Calculated properties

1. ZrWO4 (space group Pc): PET-OMat-S (machine-learned potential) volume 12 Å³/atom
2. monoclinic HfO2: DFT-PBE volume 12 Å³/atom [experimental value: volume = 11.53 Å³/atom (diffraction)]
3. ZrOs2 (space group P6_3/mmc), -1.2% isotropic strain within the (0001) plane: DFT-r2SCAN volume 17 Å³/atom [experimental value: unstrained ZrOs2 (P63/mmc): volume = 16.57 Å³/atom (diffraction)]
4. Ti2HfCN2 (space group Immm): PET-OMAD-S (machine-learned potential) volume 10 Å³/atom
5. fcc Pt: DFT (LDA) volume 15 Å³/atom [experimental value: volume = 15.09 Å³/atom (diffraction)]
6. MgZnO2 (space group Cm): MACE-MPA-0 (machine-learned potential) volume 12 Å³/atom
7. Chevrel-phase NaMo6Se8: MACE-MPA-0 (machine-learned potential) volume 21 Å³/atom [experimental value: volume = 20.66 Å³/atom (300 K, diffraction)]
8. L12 PdCu3 (space group Pm-3m): PET-OMAD-S (machine-learned potential) volume 12 Å³/atom [experimental value: volume = 12.56 Å³/atom (diffraction)]
9. AuBiTe2 (space group P3m1): PET-OMat-S (machine-learned potential) volume 38 Å³/atom
10. Cu2Al3 (space group P-3m1): EAM (force field) volume 16 Å³/atom
11. HfZrCN (space group P-6m2), -2% isotropic strain within the (0001) plane: DFT-PBE volume 12 Å³/atom
12. Ga2PAs (space group P3m1), -3% biaxial strain in the (10-10) plane: DFT-PBEsol volume 20 Å³/atom
13. SiGe (space group Ama2), -1.6% [100] uniaxial strain: DFT (LDA) volume 20 Å³/atom
14. orthorhombic ZnSiN2 (space group Pna2_1): DFT (LDA) volume 10 Å³/atom
15. InTaSe4 (space group P-6m2), at 2 GPa: PBE+D3(BJ) volume 22 Å³/atom
16. Ni2GeSi (space group P2_1/m), +0.8% isotropic strain within the (100) plane: RPBE volume 13 Å³/atom
17. LaSbIn2O6 (space group P-3m1): DFT-PBEsol volume 15 Å³/atom
18. TiTaCAl (space group R3m): MACE-MPA-0 (machine-learned potential) volume 14 Å³/atom
19. Cd2SSe (space group P6_3mc): Stillinger-Weber (force field) volume 26 Å³/atom
20. CsPbBr2I (space group P4/mmm), +0.8% uniaxial strain along [110]: DFT-PBEsol volume 44 Å³/atom
21. RuNiAl2 (space group P4/mmm), -3% isotropic strain within the (001) plane: DFT-PBE volume 12 Å³/atom
22. Pb2ZrNbO6 (space group P4/mmm): DFT-PBEsol volume 14 Å³/atom
23. MnFe3 (space group Pm-3m): r²SCAN+rVV10 volume 13 Å³/atom
24. MgCdZn2O4 (space group Cm): PW91 volume 13 Å³/atom